RbIF2 (C2/m) | r2SCAN+rVV10 | ρ_calc 4.16 g/cm^3 | decomposition energy (negative if stable) 26 meV per atom | cohesive energy of the solid 3.04 eV/atom
B2MnW2 (P4/mbm) | r2SCAN | ρ_calc 13.91 g/cm^3 | decomposition energy (negative if stable) -55 meV per atom | cohesive energy of the solid 6.74 eV/atom | DOS at EF 0.33 per eV per atom
B2 CuSc (Pm-3m) | PBEsol | cell volume per atom 16.5 Å^3/atom; vs observed: volume = 17.26 Å³/atom (diffraction)
Ga2MgN4Si (I-42m) | a calculation of effective masses (r2SCAN on HSE06's structure, without spin-orbit coupling) | average hole effective mass (r2SCAN) 1.24 m_0 | conduction-band density of states effective mass 0.28 m_0 | electron effective mass in the lightest direction 0.27 m_0 | heaviest principal electron mass 0.32 m_0 | energy separation to the next conduction band at the CBM 0.58 eV | hole density-of-states effective mass 1.90 m_0
H2IrLu2 (I4/mmm) | r2SCAN | cell volume per atom 13.6 Å^3/atom
K2S3Zr (Cmc2_1), gap: G0W0 | the Bethe-Salpeter equation (on r2SCAN's bands, from G0W0's gap) | theoretical lowest dipole-allowed excitonic transition energy (using the G_0W_0 gap) 2.81 eV
Ba3SrNb2O9 (P63/m) | HSE06 | theoretical band gap 5.16 eV
C4MoTi3 (R-3m) | r2SCAN | ρ_calc 5.88 g/cm^3 | cohesive energy of the solid 7.02 eV/atom | DOS at EF 0.24 per eV per atom